Simulation summary

* YSc2In2N5 (C2/m): HSE06 calculated smallest direct gap 2.600 eV
* InAl2PAs2 (Imm2), at 0.5 GPa: GFN1-xTB (tight binding) volume per atom 22.7 Å³ per atom
* InAl2NP2 (Cm, #8): HSE06 volume per atom 17.9 Å³ per atom
* LaPtNiSi (R3m): HSE06 calculated energy band gap 0.00 eV
* CrHfAs2 (P-3m1, #164), +2% equibiaxial strain in (0001), other strain components zero: HSE06 calculated energy band gap 0.00 eV
* scheelite-type strontium tungstate: WC (remark: doubtful: it includes the strain energy of another functional's geometry) heat of formation -2.77 eV/atom [experimental value: formation enthalpy -1639 kJ/mol, or -2.832 eV/atom (298 K, Barin's thermochemical tables)]
* Rb2LiIrBr6 (P-3m1, #164), under biaxial strain of -1.2% in the (11-20) plane: r²SCAN (remark: without LO-TO splitting) top zone-centre optical mode 282 cm-1
* MgZnSSe (R3m), -0.8% biaxial strain in the (10-10) plane: r²SCAN E_strain 1.001 meV/atom, ⟨σ∥⟩ (tension positive) -0.829 GPa
* Li3Ag2AuAt6 (P31m): PET-MAD-S 1.6 (machine-learned potential) heat of formation -0.69 eV/atom
* Cu3Ir4Ga2 (P-3m1): r²SCAN+SOC DOS near EF (about ±0.2 eV) 0.732 states/eV per atom
* Zr4CdGa (I422, #97), [110] axis strained uniaxially by +2%: r²SCAN (remark: without LO-TO splitting) top zone-centre optical mode 256 cm-1
* Ta2W2Cu (C2/m): PET-MAD-S 1.6 (machine-learned potential) lowest zone-center optical phonon frequency (negative if imaginary) 76.51 cm-1
* CsTaOBr2Cl2 (C2, #5): SevenNet-0 (machine-learned potential) volume per atom 30.9 Å³ per atom
* VRu2Ga (Fm-3m, #225): SevenNet-l3i5 (machine-learned potential) volume per atom 13.7 Å³ per atom
* zinc tin antimonide (I-42d, #122), under biaxial strain of -0.75% in the (110) plane: SevenNet-0+D3(BJ) (machine-learned potential) lowest zone-center optical phonon frequency (negative if imaginary) 33.04 cm-1
* InGaBAlP4 (Pm, #6): HSE06 (remark: without LO-TO splitting) top zone-centre optical mode 639 cm-1